Chevrel-phase PbMo₆S₈ | DFT (r2SCAN) | mean atomic volume: 19.3 Å^3/atom; vs measured: volume = 18.63 Å³/atom (diffraction)